First-principles data

cubic perovskite lanthanum scandate (space group #221)
functional: DFT-PBEsol
density: 5.907 g/cm³
mean distance to the nearest neighbour: 2.179 Å
lattice constant a: 4.025 Å
shortest distance from Sc to another atom: 2.012 Å
observed: LaScO3 (perovskite, Pnma): density 5.786 g/cm³ (from unit-cell volume)

SiO2 (space group Ima2)
functional: DFT-PBEsol
density: 1.837 g/cm³
mean distance to the nearest neighbour: 1.626 Å
shortest distance from Si to its first shell of neighbours: 1.619 Å
longest distance from Si to its first shell of neighbours: 1.634 Å
observed: SiO2 (amorphous, fused quartz): density 2200 kg/m³ (298 K)

HfZr2Se6 (space group #164)
functional: DFT-PBEsol
density: 6.805 g/cm³
mean distance to the nearest neighbour: 2.762 Å
lattice constant a: 4.332 Å
lattice constant c: 12.54 Å
mean distance from the Se site to its 4 nearest neighbours: 2.823 Å

Sc4Al3N7 (space group Cm)
functional: DFT-PBEsol
density: 4.224 g/cm³
mean distance to the nearest neighbour: 2.079 Å
lattice constant a: 9.604 Å
lattice constant b: 4.365 Å
lattice constant c: 6.797 Å
β of the conventional cell: 98.15 °

NbW7 (space group Cmmm)
functional: DFT-r2SCAN
density: 17.77 g/cm³
mean distance to the nearest neighbour: 2.738 Å
lattice constant a: 3.179 Å
lattice constant b: 4.496 Å
lattice constant c: 18.04 Å
mean distance from the Nb site to its 8 nearest neighbours: 2.786 Å

B5AlN3Sb3 (space group Pm)
functional: DFT-PBE
density: 4.420 g/cm³
mean distance to the nearest neighbour: 1.795 Å
lattice constant a: 6.911 Å
lattice constant b: 2.873 Å
lattice constant c: 9.652 Å
β of the conventional cell: 106.8 °

LaRu3Si2 (space group #191), P63/mcm before relaxation
functional: DFT-PBEsol
density: 8.417 g/cm³
mean distance to the nearest neighbour: 2.558 Å
lattice constant a: 5.623 Å
lattice constant c: 3.590 Å
shortest distance from Ru to another atom: 2.420 Å
observed: a = 5.676, c = 3.558 Å (powder XRD at room temperature)

ZrF (space group R-3m)
functional: PBE+D3(BJ)
density: 5.522 g/cm³
mean distance to the nearest neighbour: 2.281 Å
lattice constant a: 3.260 Å
lattice constant c: 21.60 Å
mean distance from the F site to its 3 nearest neighbours: 2.281 Å

Al4TeSeO2 (space group Fmm2)
functional: DFT-PBEsol
density: 3.213 g/cm³
mean distance to the nearest neighbour: 2.159 Å
lattice constant a: 5.510 Å
lattice constant b: 10.45 Å
lattice constant c: 12.44 Å
mean distance from the O site to its 2 nearest neighbours: 1.807 Å

CuAsTe2 (space group #166)
functional: DFT-r2SCAN
density: 7.088 g/cm³
mean distance to the nearest neighbour: 2.814 Å
lattice constant a: 4.029 Å
lattice constant c: 19.69 Å
mean distance from the As site to its 6 nearest neighbours: 2.915 Å

L10 AuCu (space group P4/mmm)
functional: DFT-PBE
density: 14.42 g/cm³
mean distance to the nearest neighbour: 2.725 Å
lattice constant a: 2.876 Å
lattice constant c: 3.628 Å
mean distance from the Au site to its 12 nearest neighbours: 2.775 Å
observed: a = 2.8, c = 3.67 Å (X-ray diffraction); AuCu (tetra-auricupride, P4/mmm): density 15.03 g/cm³

PtMo3Te8 (space group #25)
functional: rVV10
density: 7.739 g/cm³
mean distance to the nearest neighbour: 2.768 Å
lattice constant a: 3.611 Å
lattice constant b: 14.13 Å
lattice constant c: 6.324 Å
mean distance from the Pt site to its 6 nearest neighbours: 2.812 Å

Si6O (space group P-31m)
functional: rev-vdW-DF2
density: 3.097 g/cm³
mean distance to the nearest neighbour: 2.272 Å
lattice constant a: 5.086 Å
lattice constant c: 4.416 Å
mean distance from the Si site to its first shell of neighbours: 2.272 Å

Pb4C3Ge (space group #38)
functional: DFT-r2SCAN
density: 8.871 g/cm³
mean distance to the nearest neighbour: 2.367 Å
lattice constant a: 3.873 Å
lattice constant b: 7.984 Å
lattice constant c: 11.35 Å
mean distance from the Pb site to its first shell of neighbours: 2.372 Å

BaSrHf2O6 (space group Fm-3m)
functional: DFT-PBEsol
density: 7.976 g/cm³
mean distance to the nearest neighbour: 2.237 Å
lattice constant a: 8.265 Å
mean distance from the Hf site to its 6 nearest neighbours: 2.066 Å

Ba2Hf2SiCl5 (space group #71)
functional: DFT-PBEsol
density: 5.486 g/cm³
mean distance to the nearest neighbour: 2.698 Å
lattice constant a: 3.942 Å
lattice constant b: 7.790 Å
lattice constant c: 16.50 Å
mean distance from the Ba site to its 7 nearest neighbours: 3.082 Å

Au2BiSbSe4 (space group #9)
functional: DFT-PBE
density: 6.726 g/cm³
mean distance to the nearest neighbour: 2.544 Å
lattice constant a: 18.04 Å
lattice constant b: 4.698 Å
lattice constant c: 12.21 Å
β of the conventional cell: 96.64 °

RbI3 (rubidium triiodide) (space group #139)
functional: DFT-PBEsol
density: 4.739 g/cm³
mean distance to the nearest neighbour: 3.350 Å
lattice constant a: 4.737 Å
lattice constant c: 14.56 Å
mean distance from the I site to its 4 nearest neighbours: 3.350 Å

Pb3HfTiO7 (space group #107)
functional: DFT-r2SCAN
density: 9.283 g/cm³
mean distance to the nearest neighbour: 2.118 Å
lattice constant a: 4.015 Å
lattice constant c: 21.31 Å
mean distance from the Pb site to its first shell of neighbours: 2.834 Å

In2ScAlN4 (space group #82)
functional: DFT-r2SCAN
density: 5.352 g/cm³
mean distance to the nearest neighbour: 1.995 Å
lattice constant a: 4.802 Å
lattice constant c: 9.621 Å
mean distance from the Sc site to its 4 nearest neighbours: 2.097 Å

GeSi6C (space group #8)
functional: DFT-PBEsol
density: 3.015 g/cm³
mean distance to the nearest neighbour: 2.136 Å
lattice constant a: 12.17 Å
lattice constant b: 3.649 Å
lattice constant c: 6.376 Å
β of the conventional cell: 100.1 °

ordered Zr0.5Ti0.5N (space group #166)
functional: DFT-PBEsol
density: 6.562 g/cm³
mean distance to the nearest neighbour: 2.171 Å
lattice constant a: 3.108 Å
lattice constant c: 15.17 Å
mean distance from the Ti site to its 6 nearest neighbours: 2.146 Å

HfNiSi2 (space group #123)
functional: DFT-PBEsol
density: 8.721 g/cm³
mean distance to the nearest neighbour: 2.683 Å
lattice constant a: 3.883 Å
lattice constant c: 3.704 Å
mean distance from the Hf site to its 12 nearest neighbours: 2.704 Å

KLaNb2O6 (space group #123)
functional: DFT-PBE
density: 5.722 g/cm³
mean distance to the nearest neighbour: 2.183 Å
lattice constant a: 4.071 Å
lattice constant c: 8.052 Å
mean distance from the La site to its 12 nearest neighbours: 2.798 Å

Zr2Ge2SeO (space group #99)
functional: DFT-PBE
density: 6.714 g/cm³
mean distance to the nearest neighbour: 2.575 Å
lattice constant a: 3.492 Å
lattice constant c: 8.572 Å
mean distance from the Se site to its 5 nearest neighbours: 2.770 Å

HfSi6C4Ge3 (space group #160)
functional: DFT-PBE
density: 4.901 g/cm³
mean distance to the nearest neighbour: 2.076 Å
lattice constant a: 3.089 Å
lattice constant c: 75.40 Å
mean distance from the Hf site to its 10 nearest neighbours: 2.981 Å

HfNbW2Si4 (space group Pmm2)
functional: DFT-r2SCAN
density: 9.870 g/cm³
mean distance to the nearest neighbour: 2.574 Å
lattice constant a: 3.081 Å
lattice constant b: 7.729 Å
lattice constant c: 5.309 Å
mean distance from the Nb site to its 12 nearest neighbours: 2.883 Å

LiInO2 (space group Pna21), at 4 GPa
functional: DFT-PBE
density: 5.069 g/cm³
mean distance to the nearest neighbour: 1.972 Å
shortest distance from In to another atom: 2.051 Å

Sc2Te2Se (space group #119)
functional: DFT (LDA)
density: 5.065 g/cm³
mean distance to the nearest neighbour: 2.703 Å
lattice constant a: 3.815 Å
lattice constant c: 19.10 Å
mean distance from the Te site to its 3 nearest neighbours: 2.756 Å

gray As (space group R-3m)
functional: DFT-PBE
density: 5.505 g/cm³
mean distance to the nearest neighbour: 2.550 Å
lattice constant a: 3.810 Å
lattice constant c: 10.79 Å
mean distance from the As site to its 3 nearest neighbours: 2.550 Å
observed: density 5.73 g/cm³ (grey, trigonal, 298 K), a = 3.762, c = 10.542 Å (α-As (hR2-As type), 298 K)

AsTaO4 (space group #65)
functional: DFT-PBEsol
density: 7.366 g/cm³
mean distance to the nearest neighbour: 2.004 Å
lattice constant a: 6.732 Å
lattice constant b: 6.897 Å
lattice constant c: 3.107 Å
mean distance from the As site to its 6 nearest neighbours: 2.114 Å

Li2NiZrS4 (space group #10)
functional: DFT-PBEsol
density: 3.676 g/cm³
mean distance to the nearest neighbour: 2.374 Å
lattice constant a: 6.197 Å
lattice constant b: 3.445 Å
lattice constant c: 6.244 Å
β of the conventional cell: 98.17 °